Compound, Space group, Case, measured, Theory, Average volume per atom [A^3/atom]
Nb4SnC3, P63/mmc, -, -, r2SCAN, 13.5
open-framework Si (Si24), -, -, "Si (Fd-3m): volume = 20.02 Å³/atom (300 K, diffraction)", r2SCAN, 21.7
cristobalite-type BAsO4, I-4, -, volume = 11.26 Å³/atom (diffraction), r2SCAN+rVV10, 11.2
Ba6IrO2, "C2/c, No. 15", -, -, r2SCAN+rVV10, 42.6
Zn2GaPN4, "Pmn2_1, No. 31", -, -, r2SCAN+rVV10, 10.6
Ba3Al5, P63/mmc, -, -, r2SCAN, 29.3
Sc8SnSi7O28, "P1, No. 1", without spin polarization, -, r2SCAN0, 11.6
YbNb15, "Pm-3m, No. 221", without spin polarization, -, r2SCAN, 18.5
Ag2HgSiSe3S, Cm, -, -, r2SCAN, 24.8
MnP-type CrP, -, without spin polarization, CrP (Pnma): volume = 12.47 Å³/atom (diffraction), r2SCAN, 12.0
Ag8Cd15Ga8GeS32, "P1, No. 1", -, -, r2SCANh, 23.5
FeCoSi, "P-3m1, No. 164", -, -, r2SCAN, 10.7
TaXe8I7F56, "I4, No. 79", -, -, r2SCAN+rVV10, 16.7
Y24Al7MoO48, "P1, No. 1", -, -, r2SCAN, 13.1
Pd32C, "Pm-3m, No. 221", without spin polarization, -, r2SCAN, 14.7
Dy5SiS5, "Cm, No. 8", -, -, r2SCAN, 23.7